Calculated properties

When trigonal MgZn₂N₂ (P-3m1) (-1% biaxial strain in the (0001) plane) is calculated with PBEsol+D3, the cell volume per atom is 10.4 Å^3/atom.
We ran PET-OMat-S (machine-learned potential) on monoclinic PbMg₂HgTe₄ (P2/m) and found that its cell volume per atom is 30.0 Å^3/atom.
When tetragonal KAuC₂ (P4₂/mmc) is calculated with DFT (r2SCAN), the lowest zone-centre optic mode frequency (negative when imaginary) is 25.05 cm^-1.
We ran DFT (r2SCAN) on L10 FeCo (P4/mmm) and found that its cell volume per atom is 11.4 Å^3/atom. When FeCo (Pm-3m) is measured, the volume is 11.66 Å³/atom (diffraction).
We ran PET-OMAD-S (machine-learned potential) on tetragonal Au₃AgCu₂ (P4/mmm) and found that its ΔHf is -0.06 eV atom⁻¹.
We ran DFT (r2SCAN) on orthorhombic Cd₂AlNO₂ (Cmc2₁) (remark: doubtful) and found that its directional harmonic mean hole mass ⟨1/mh*⟩⁻¹ is 2.580 m_0.
We ran HSEsol on monoclinic Mn₂BiS (C2/m) and found that its cell volume per atom is 20.8 Å^3/atom.
We ran PET-OMat-S (machine-learned potential) on orthorhombic ZrSi₂ (Cmcm) (-3% uniaxial strain along [100]) and found that its cell volume per atom is 16.7 Å^3/atom. As measured, unstrained ZrSi2 (Cmcm) has a volume of 16.71 Å³/atom (diffraction).